{"formula": "As2Se5", "sg": "P-1, #2", "case": "(10-1) surface", "xc": "r²SCAN", "remark": "perhaps lowered by a distortion", "surface energy [J/m²]": 0.18}
{"formula": "Sc2Sn3O9", "sg": "P63/mcm, #193", "xc": "r²SCAN", "bulk modulus [GPa]": 146}
{"formula": "Ni7Pt3", "sg": "Pmm2", "xc": "r²SCAN", "shear modulus [GPa]": 88, "Young's modulus [GPa]": 234}
{"formula": "ZrCuSiAs-type LaZnAsO", "case": "(102) surface", "xc": "r²SCAN", "adsorption energy of whole H2 in r2SCAN [eV]": -0.10}
{"formula": "Sc4ZrO", "sg": "R-3m, #166", "xc": "r²SCAN", "energy of formation [eV per atom]": -1.04}
{"formula": "Cu2ZnSiTe2S2", "sg": "C2, #5", "case": "(11-1) surface", "xc": "r²SCAN", "surface energy [J/m²]": 0.32}
{"formula": "Ge2Te2Se", "sg": "Cmc21, #36", "xc": "r²SCAN+rVV10", "density [g/cm³]": 6.07, "energy above competing phases [meV/atom]": 77, "cohesive energy [eV/atom]": 3.20, "states at Fermi level [per eV per atom]": 0.45}
{"formula": "Ag2BeSiS4", "sg": "Pc, #7", "xc": "HSE", "theoretical least direct gap [eV]": 3.58}
{"formula": "Ta6Mo5Pt", "sg": "Immm, #71", "case": "(001) surface", "xc": "RPBE", "remark": "on the Ta2MoPt side of (001), C next to Mo, H to Mo and Ta", "barrier to splitting gaseous CH4 in RPBE [eV]": 0.90, "transition-state energy for splitting CH4 in RPBE [eV]": 0.90}
{"formula": "ScVO3", "sg": "Ibca", "case": "(111) surface, on: cation", "xc": "r²SCAN+U", "adsorption energy of CO on a metal or metalloid ion [eV]": -0.69}
{"formula": "MgSbO2Cl", "sg": "P21/m", "xc": "r²SCAN", "energy of formation [eV per atom]": -1.98}
{"formula": "C40 TaSi2", "sg": "P6422", "case": "(10-12) surface", "xc": "r²SCAN", "work function [eV]": 4.87, "expt.": "TaSi2 (P6222): work function 4.71 eV (298 K)"}
{"formula": "A-La2O3", "case": "Na_i", "xc": "the study of a defect (r²SCAN, against HSE06's band edges, with one trapped carrier's self-interaction removed)", "defect's formation energy in mid-gap, under the growth that favours it [eV]": 0.55, "interstitial's formation energy in mid-gap, from its element [eV]": 0.55}
{"formula": "AgIn3Sb2Te2", "sg": "P-4m2", "case": "(001) surface", "xc": "the study of adsorption in HSE06 (starting from r²SCAN+rVV10's structures)", "remark": "at this coverage", "adsorption energy of H by HSE06 [eV]": 1.80}
{"formula": "HfGe", "sg": "Cmcm", "xc": "r²SCAN", "net moment [μB per atom]": 0.00}
{"formula": "BaCu2SnSe4", "sg": "Ama2, #40", "xc": "HSE", "theoretical band gap [eV]": 1.63, "expt.": "band gap 1.72 eV (powder)"}
{"formula": "YCu4Si2", "sg": "Cmmm", "xc": "r²SCAN", "bulk modulus [GPa]": 131}
{"formula": "HfPd", "sg": "Pm-3m, #221", "case": "(110) surface", "xc": "LDA", "work function [eV]": 4.12}
{"formula": "sillenite Bi12TiO20", "xc": "r²SCAN+rVV10", "shear modulus [GPa]": 36, "Young's modulus [GPa]": 91}
{"formula": "Ag2ZnScF7", "sg": "Imm2, #44", "xc": "r²SCAN", "net moment [μB per atom]": 0.00}
{"formula": "Ta6W3Ru", "sg": "P21/m, #11", "case": "(10-2) surface", "xc": "r²SCAN", "adsorption energy of whole H2O in r2SCAN [eV]": -0.87}
{"formula": "MnAs2O6", "sg": "P-31m, #162", "case": "(10-11) surface", "xc": "r²SCAN+rVV10", "remark": "about 1.6 eV less on a face of like energy", "semilocal electron affinity [eV]": 4.67, "semilocal ionisation energy [eV]": 6.60}
{"formula": "Nb36Ga17GeC18", "sg": "P-6m2, #187", "xc": "r²SCAN", "volume [Å³ per atom]": 14.4}
{"formula": "ZnInAsSe", "sg": "R3m, #160", "xc": "r²SCAN", "change of the gap with temperature near 300 K at a fixed lattice, with r2SCAN's phonons [meV/K]": -0.302}
{"formula": "HfCd8Sn3Ge4P16", "sg": "I-4, #82", "xc": "r²SCANh", "theoretical band gap [eV]": 1.79}
{"formula": "Ba2ZnS3", "sg": "Pnma", "xc": "r²SCAN", "electronic permittivity by r2SCAN": 4.96}
{"formula": "SrGa2As2", "sg": "P2/m", "case": "(210) surface", "xc": "the study of adsorption in HSE06+D4 (starting from r²SCAN's structures)", "adsorption energy of CO by HSE06+D4 [eV]": -0.40}
{"formula": "Y3Rh3Ga8", "sg": "Immm", "xc": "r²SCAN", "bulk modulus [GPa]": 105}
{"formula": "Zr3Ge", "sg": "P42/n", "xc": "r²SCAN", "shear modulus [GPa]": 57, "Young's modulus [GPa]": 147}
{"formula": "LiMgRhGa", "sg": "F-43m, #216", "case": "(110) surface", "xc": "r²SCAN", "surface energy [J/m²]": 1.12}
{"formula": "YSc5Pd6", "sg": "P4/mmm", "case": "neutral Sc vacancy, Sc-rich", "xc": "r²SCAN", "defect formation energy [eV]": 2.13}
{"formula": "Co16Ru47Ga", "sg": "Cm", "xc": "r²SCAN", "net moment [μB per atom]": 0.00}